Calculated properties

r2SCAN meta-GGA run on SrZn2Ge2O7 (C2/c) finished: calculated band gap = 3.24 eV
r²SCAN+rVV10 run on H5O2F (P21) finished: density = 1.26 g/cm³, energy above competing phases = 19 meV/atom, cohesive energy = 3.52 eV/atom
r²SCAN+rVV10 run on BaMgBi2 (I4/mmm) finished: density = 7.08 g/cm³, energy above competing phases = -15 meV/atom, cohesive energy = 3.10 eV/atom, states at Fermi level = 0.18 per eV per atom
r2SCAN meta-GGA run on CsAu(IO3)4 (#5) finished: density = 5.40 g/cm³, energy above competing phases = 5 meV/atom, cohesive energy = 2.86 eV/atom
r2SCAN meta-GGA run on B2C2O7 (#155) finished: energy of formation = -1.81 eV per atom
r²SCAN, for the best-conducting or the mean polarisation run on SnSbTe (#156) finished: energy of the lowest plasmon for the best-conducting or the mean polarisation = 15.46 eV
r²SCAN+rVV10 run on K2Li2Th3P4 (#164) finished: density = 5.15 g/cm³, energy above competing phases = 37 meV/atom, cohesive energy = 4.64 eV/atom, states at Fermi level = 0.51 per eV per atom
GGA-PBEsol run on L12 LaPd3 (Pm-3m) finished: logarithmic mean energy of the phonons that couple = 12.5 meV, product of λ and the phonons' mean square energy = 22 meV²
HSE06 hybrid DFT run on KGeSiH (#12) finished: calculated band gap = 1.63 eV
HSE06 hybrid DFT run on Ag2ZrCl6 (#162) finished: calculated least direct gap = 3.70 eV
r²SCAN+rVV10 run on NaNbTe2 (#187) finished: energy of formation = -0.75 eV per atom
r²SCAN+rVV10 run on CsHgBi (#129) finished: volume = 38.9 Å³ per atom
GGA-PBEsol run on CaLa5In2 (#139) finished: volume = 30.8 Å³ per atom
r2SCAN meta-GGA run on BaAl2 (#191) finished: resistivity at 300 K of a square wire 8 nm wide in r2SCAN = 67.5 μΩ cm
GGA-PBEsol run on K2S3 (Cmc21) finished: volume = 26.1 Å³ per atom [measured: volume = 27.08 Å³/atom (diffraction)]
r²SCAN+rVV10 run on KP7 (P21/m) finished: energy of formation = -0.17 eV per atom
HSE06 hybrid DFT run on Rb2AuBi (#63) finished: calculated least direct gap = 1.49 eV
r2SCAN meta-GGA run on Li8B18O (#12) finished: volume = 8.9 Å³ per atom
r2SCAN meta-GGA run on LuPd2Sb (Fm-3m) finished: net moment = 0.00 μB per atom
PBEsol, quasi-harmonic to first order run on LaAg(CO3)2 (#146) finished: mean linear thermal expansion at 300 K by PBEsol = 22.9 10⁻⁶/K, mean Grüneisen parameter at 300 K by PBEsol = 1.29
r2SCAN meta-GGA run on Rb2TlIBr2 (#164) finished: electronic permittivity by r2SCAN = 3.67
anisotropic Eliashberg theory in r²SCAN run on NaPb7S8 (P4/mmm) finished: superconducting temperature by anisotropic Eliashberg theory in r2SCAN = 2.4 K
r2SCAN meta-GGA run on In2SiF6 (#225) finished: calculated band gap = 4.09 eV
r²SCAN+rVV10 run on CsBi2ClF6 (#44) finished: lowest optical vibration at Γ = 35 cm⁻¹, highest vibration at Γ, with the longitudinal shift = 491 cm⁻¹, mean frequency of the polar vibrations = 112 cm⁻¹
r2SCAN meta-GGA run on Ta2Te (P4/nmm) finished: resistivity at 300 K = 243.3 μΩ cm
PBEsol with the coupling to phonons run on Ti2Ta2Cu3 (#191) finished: Sommerfeld coefficient γ = 27.46 mJ/(mol K²)
r²SCAN+rVV10 run on CsTlBi2S4 (#6) finished: volume = 29.1 Å³ per atom
r2SCAN meta-GGA run on Pr2CoScO6 (#14) (remark: 4f moments left out) finished: net moment = 0.00 μB per atom
r²SCAN+rVV10 with independent particles and HSE06's gap, at long wavelengths run on CsGeI3 (R3m) finished: long-wave birefringence by independent particles = 0.018, long-wave refractive index by independent particles = 2.61
r2SCAN meta-GGA run on MgMoAs2 (#194) finished: volume = 18.0 Å³ per atom
r²SCAN+rVV10 run on LaBi3S6 (#14) finished: lowest optical vibration at Γ = 31 cm⁻¹, highest vibration at Γ, with the longitudinal shift = 307 cm⁻¹, mean frequency of the polar vibrations = 88 cm⁻¹
r²SCAN+rVV10 with independent particles and HSE06's gap, where absorption reaches 1 per μm run on Li3LuF6 (#146), gap: HSE06, wavelength: 589, thickness: 500 finished: photon energy at which absorption reaches 1 per μm = 9.91 eV